rSCAN predicts that CdAs2 in Pna21 has a volume of 27.5 Å³/atom.

Experiment gives GaS (P63/mmc) a volume of 21.57 Å³/atom (diffraction). DFT-LDA predicts that β-GaS in P63/mmc has a volume of 20.7 Å³/atom.

r2SCAN meta-GGA predicts that PbIn2Br2I2 in C2/m, monoclinic (+0.8% isotropic strain within the (100) plane) has a volume of 39.3 Å³/atom.

Experimentally, YCuP2 (Cmme) has a volume of 17.13 Å³/atom (diffraction). PET-OMat-S (machine-learned potential) predicts that YCuP2 in I-4m2 has a volume of 17.8 Å³/atom.